Compound; Symmetry; Case; Method; Remark; Magnetic moment per atom [μ_B/atom]; expt.
MnReIr₈; P4/m; spins parallel; AM05; -; 0.23; -
MnFe₂Ga₃; Cmmm; -; TM; -; 1.02; -
FePt₆Pd; Pmm2; on the lattice of FeCo6Pd; r2SCAN; -; 0.57; -
C₁₂H₃₆Cl₁₂O₆S₆Tc₃; P-1; -; HSE06; -; 0.12; -
Li4MnPd5; P4/mmm; -; HSE06; not the ground state; 0.48; -
FePd₂Au; P4/mmm; spins up-up-down; AM05; -; 0.30; -
C26H12Br4FeO2S12; C2/c; -; LDA; -; 0.09; -
O; P4₂/mnm; at 3 GPa; r2SCAN; -; 1.00; -
La₂NiO₄; I4/mmm; +3.6% shear strain between [100] and [001]; PBEsol; not the ground state; 0.07; -
Cr₂TiNbN₄; P2/m; spins up-up-down; r2SCAN; -; 0.14; -
MnCN2; P63/mmc; on the lattice of CoCN2; HSE06; -; 1.25; -
monoclinic NaNiO₂; -; -; LDA; -; 0.25; -
UAuSb₂; P4/nmm; -; LDA; not the ground state; 0.55; saturation moment per atom = 0.2 μB (1.9 K, spontaneous magnetization)
TaRuPt₄; F-43m; -; LDA; doubtful: the run may have ended in a false, metastable or unconverged electronic or spin state; 0.00; -
NpCr₂Ge₂; I4/mmm; -; PBEsol+U; -; 0.75; -
MnSb₄; Fmmm; -; PBEsol+SOC; -; 0.00; -
FePd2Zn; I4/mmm; spins up-up-down-down; r2SCAN; -; 0.00; -
VFe₃; I4/mmm; -; mBEEF; doubtful; 1.45; -
β-RbCrCl3; C2/m; -; ωB97X; -; 0.80; -
Cr5Ir; P4/mmm; -2% biaxial strain in the (100) plane; PBEsol; -; 0.00; -
V₂RuNi₂Si₄; P3m1; -; PBEsol; -; 0.10; -
Fe₄Ir₂GaGe; P-4m2; -; LAK; -; 1.48; -
La₂NiVO₆; R-3; -; r2SCAN+rVV10; not the ground state; 0.30; -
MoCo₂Pt; I4/mmm; at 2.5 GPa; PBEsol; -; 0.00; -
Fe₂Ga; P-3m1; -; LDA+SOC; -; 1.45; -
Co₄Au; I4/m; spins ferromagnetic; HISS; -; 1.52; -
CrIr; P4/mmm; on the lattice of VIr; PBEsol; -; 0.00; -
CuFeBi; P4/nmm; -; PBEsol; -; 0.80; -
Rb₂BaIrO₄; P-4m2; -; HSE06; -; 0.00; -
rock salt CoO; Fm-3m; -0.8% biaxial strain in the (110) plane; HSE06; not the ground state; 1.50; -
Cs₂NpBr₆; Fm-3m; -; HSE06; not the ground state; 0.33; -
D019 WCo₃; -; -; HSE06; -; 0.63; -